{"formula": "ZrTa3WC5", "sg": "Cm", "case": "+1.5% biaxial strain in the (010) plane", "xc": "MACE-MPA-0 (machine-learned potential)", "volume [Å³ per atom]": 11.6}
{"formula": "Ni3Pd3CoMn", "sg": "P-4m2", "case": "+3% biaxial strain in the (100) plane", "xc": "PET-OMat-S (machine-learned potential)", "volume [Å³ per atom]": 13.2}
{"formula": "B2AsSb", "sg": "P-4m2", "case": "-2% biaxial strain in the (001) plane", "xc": "GW (G₀W₀@PBE)", "calculated smallest direct gap [eV]": 1.460}
{"formula": "NiCuLiF4", "sg": "Imma", "xc": "PBE+U", "lattice constant a [Å]": 5.720, "lattice constant b [Å]": 6.197, "lattice constant c [Å]": 9.256}
{"formula": "Th2Cu", "sg": "I4/mcm", "xc": "DFT (r2SCAN)", "lowest optical phonon at the zone centre (negative if imaginary) [cm⁻¹]": 27.51}
{"formula": "MoWTaAs3", "sg": "P-6m2", "xc": "r2SCAN+SOC", "density of states within about 0.4 eV of the Fermi level [states/eV per atom]": 0.448}
{"formula": "TiSiC2", "sg": "P3m1", "case": "+4.5% uniaxial strain along [1-100]", "xc": "DFT (r2SCAN)", "mean transverse strain [%]": -0.970}
{"formula": "BiLiO3", "sg": "R-3", "xc": "PBE+D3", "hole mass (harmonic mean over directions) [m_e]": 3.271, "shear modulus (Hill average) [GPa]": 27.25, "Young's modulus (Hill average) [GPa]": 72.41, "energy relative to the R-3c structure [meV/atom]": -16.39, "Poisson's ratio (Hill average)": 0.329}
{"formula": "TiZrHf2O8", "sg": "P-4m2", "case": "+2.4% biaxial strain in the (001) plane, other dimensions held", "xc": "DFT-PBE", "calculated smallest direct gap [eV]": 2.382}
{"formula": "Zn3Mg2O5", "sg": "Cm", "case": "-1.5% biaxial strain in the (001) plane", "xc": "DFT (r2SCAN)", "volume [Å³ per atom]": 11.7}
{"formula": "SnSi2Ge3", "sg": "P3m1", "case": "at 1 GPa", "xc": "DFT-PBE", "volume [Å³ per atom]": 24.2}
{"formula": "CuAuTi2Si4", "sg": "P-4m2", "case": "at 10 GPa", "xc": "DFT (r2SCAN)", "density of states within about 0.2 eV of the Fermi level [states/eV per atom]": 0.414}
{"formula": "Ga3AlO6", "sg": "R3", "xc": "GFN1-xTB (tight binding)", "volume [Å³ per atom]": 10.3}
{"formula": "TaLi2PO6", "sg": "R-3", "xc": "DFT-PBE", "volume [Å³ per atom]": 9.1}
{"formula": "Cd4HgTe5", "sg": "R3m", "case": "-0.8% biaxial strain in the (0001) plane", "xc": "DFT-PBEsol", "strain normal to the (0001) plane [%]": 0.674}
{"formula": "CuAu-ordered Ga2PAs", "xc": "PET-OMat-S (machine-learned potential)", "energy relative to the R3m order [meV/atom]": -1.634}
{"formula": "SnCdO3", "sg": "R32", "case": "+2% biaxial strain in the (11-20) plane", "xc": "DFT-PBE", "strain normal to the (11-20) plane [%]": -2.000}
{"formula": "RuIr", "sg": "Cmmm", "xc": "DFT-PBEsol", "energy of formation [eV per atom]": 0.47}
{"formula": "Sn4S7Te", "sg": "R3m", "case": "+1% biaxial strain in the (0001) plane", "xc": "DFT-PBEsol", "lattice constant a [Å]": 7.581, "lattice constant c [Å]": 17.79, "density [g/cm³]": 4.652, "mean distance to the nearest neighbour [Å]": 2.602, "shortest distance from Sn to its first shell of neighbours [Å]": 2.575, "longest distance from Sn to its first shell of neighbours [Å]": 2.879}
{"formula": "4H-ZnS", "sg": "P63mc", "case": "started as P63mc (form 2)", "xc": "PET-MAD-S 1.6 (machine-learned potential)", "energy relative to the P63mc (form 1) structure [meV/atom]": 1.00}
{"formula": "Ga2NP", "sg": "P3m1", "case": "-4.5% biaxial strain in the (0001) plane, other dimensions held", "xc": "PET-OMat-S (machine-learned potential)", "energy relative to the unstrained cell [meV/atom]": 50.58, "mean in-plane stress, positive in tension [GPa]": -12.13}
{"formula": "AgNaCl2", "sg": "P4/mmm", "xc": "MACE-MPA-0+D3(BJ) (machine-learned potential)", "bulk modulus [GPa]": 36}
{"formula": "C14 Os2Zr", "case": "at 1.5 GPa", "expt.": "Os2Zr (P63/mmc) at ambient pressure: volume 16.57 Å³/atom (diffraction)", "xc": "SevenNet-0 (machine-learned potential)", "volume [Å³ per atom]": 17.0}
{"formula": "SnPbCs2Cl6", "sg": "P4/m", "xc": "DFT-PBEsol", "volume [Å³ per atom]": 33.6}
{"formula": "RuSi2", "sg": "Fm-3m", "xc": "r2SCAN+rVV10", "density of states within about 0.2 eV of the Fermi level [states/eV per atom]": 0.683, "mean Fermi velocity [10⁵ m/s]": 6.164}
{"formula": "orthorhombic SiP2", "sg": "Pbam", "case": "+1.5% shear strain between [010] and [001]", "xc": "PBE+D3(BJ)", "hole mass (harmonic mean over directions) [m_e]": 0.397, "energy relative to the unstrained cell [meV/atom]": 0.254, "shear stress [GPa]": 0.285}
{"formula": "MgCd2Zn3Se6", "sg": "P31m", "case": "+2.4% uniaxial strain along [1-100]", "xc": "PBE+U", "hole mass (harmonic mean over directions) [m_e]": 0.355}
{"formula": "SiGe", "sg": "Cm", "xc": "AM05", "calculated smallest direct gap [eV]": 0.950}
{"formula": "Zr2Pb3Se7", "sg": "I4/mmm", "xc": "SevenNet-0 (machine-learned potential)", "volume [Å³ per atom]": 28.9}
{"formula": "PbSi7", "sg": "Cm", "xc": "PET-OMAD-S (machine-learned potential)", "energy of formation [eV per atom]": 0.18}
{"formula": "GeHfO4", "sg": "P-6m2", "expt.": "GeHfO4 (I41/a): volume 10.34 Å³/atom (diffraction)", "xc": "DFT-PBEsol", "volume [Å³ per atom]": 25.2}
{"formula": "Zn2HgCdSe4", "sg": "P3m1", "case": "P3m1 order with 10% unlike pairs", "xc": "DFT-PBEsol", "energy relative to the P3m1 order with 20% unlike pairs [meV/atom]": 0.434}